DFT results

Li2CuO2 (lithium cuprate) (C2/c, monoclinic), -1% axial strain in the [100] direction | DFT-LDA | theoretical band gap: 0.00 eV
Hf2CaSrO6 (Cmmm, orthorhombic) | DFT (r2SCAN) | theoretical band gap: 4.27 eV
LiTaO3 (Pnma) | HSE06@PBE | theoretical band gap: 4.48 eV; vs measured: LiTaO3 (R3c): band gap 4.8 eV (powder, UV-vis diffuse reflectance)
NbGaSe4 (P2/m, monoclinic), biaxial ε∥ = +1.6%, (100) plane | PBE+D3(BJ) | theoretical band gap: 0.00 eV
Ga2InN3 (P63mc, hexagonal) | PBEsol+D3(BJ) | theoretical band gap: 0.44 eV
PHF2 (P212121, orthorhombic) | r2SCAN+D3(BJ) | theoretical band gap: 3.40 eV
Zr2CTe (P63/mmc) | TPSS | theoretical band gap: 0.00 eV
Co5Ru3 (Pmm2, orthorhombic) | WC | theoretical band gap: 0.00 eV
Y3GaN4 (Cmmm) | HSE06@PBE | theoretical band gap: 1.79 eV
HfO2 (P42/nmc), at 8 GPa | DFT (PBE) | theoretical band gap: 4.67 eV; vs measured: HfO2 (monoclinic, P21/c) at ambient pressure: band gap 5.7 eV
OsPAs (Pmn21, orthorhombic) | GW (G0W0@PBE) | theoretical band gap: 1.04 eV
Pb2TeS (R-3m, rhombohedral) | DFT (r2SCAN) | theoretical band gap: 0.89 eV